First-principles data

At the r2SCAN+rVV10 level, AgScTe₃ (P2₁/m) shows a mean atomic volume of 29.0 Å³ per atom.
At the r2SCAN+rVV10 level, VTe₂ (vanadium ditelluride) (C2/m) shows a mean atomic volume of 25.8 Å³ per atom.
According to r²SCAN, Sr2Pd6GaP (R-3m) has a mean atomic volume of 20.3 Å³ per atom.
At the r2SCAN+rVV10 level, InSSbSn (R3m) shows a mean atomic volume of 30.1 Å³ per atom.
According to r2SCAN+rVV10, CdCl₆ErTl (P3̄1c) has a mean atomic volume of 30.0 Å³ per atom.
At the r²SCAN level, GeLa₂Pd₃ (Fmmm) shows a mean atomic volume of 22.8 Å³ per atom.
According to r2SCAN+U, W4O4(PO4)5 (Cc) has a mean atomic volume of 14.4 Å³ per atom.
At the r²SCAN level, Sr3Cu2FeO9 (P-3m1) shows a mean atomic volume of 11.3 Å³ per atom.
According to r²SCAN, AuInGa (P4/nmm) has a mean atomic volume of 21.3 Å³ per atom.
According to r²SCAN, RuPdAl2 (Fm-3m) has a mean atomic volume of 13.5 Å³ per atom.
At the r²SCAN level, FeSbTe (P2₁/c) shows a mean atomic volume of 20.5 Å³ per atom.
At the r2SCAN+rVV10 level, BiCa₃P (C2/c) shows a mean atomic volume of 31.2 Å³ per atom.
At the r²SCAN level, Ac₂InO₆Tb (P2₁/c) shows a mean atomic volume of 15.5 Å³ per atom.
At the r2SCAN+U+rVV10 level, F₂I₂Ni (Cmmm) shows a mean atomic volume of 19.6 Å³ per atom.
According to r²SCAN, SrCuSn (P-6m2) has a mean atomic volume of 26.3 Å³ per atom.
According to r²SCAN, AlAu₈In₂ (Immm) has a mean atomic volume of 18.6 Å³ per atom.
According to r²SCAN, Ce₂N₂Se (P6₃/mmc) has a mean atomic volume of 18.8 Å³ per atom.
According to r2SCAN+rVV10, Bi₂Br₈CuRb (P1̄) has a mean atomic volume of 34.9 Å³ per atom.
At the r2SCAN+rVV10 level, Bi₂La₆NO (Fm3̄m) shows a mean atomic volume of 26.1 Å³ per atom.
According to r²SCAN, Li2PaWO6 (P-1) has a mean atomic volume of 11.7 Å³ per atom.
According to r2SCAN+rVV10, Bi₄La₂Mg (P4̄m2) has a mean atomic volume of 32.6 Å³ per atom.
At the r²SCAN level, Y3Ni8Zn (R3m) shows a mean atomic volume of 14.3 Å³ per atom.
At the r²SCAN level, InMgPtRh (F4̄3m) shows a mean atomic volume of 16.0 Å³ per atom.
According to r²SCAN, MgWO₄ (magnesium tungstate) (C2/c) has a mean atomic volume of 11.4 Å³ per atom. In the lab, MgWO4 (P2/c) shows a volume of 10.98 Å³/atom (diffraction).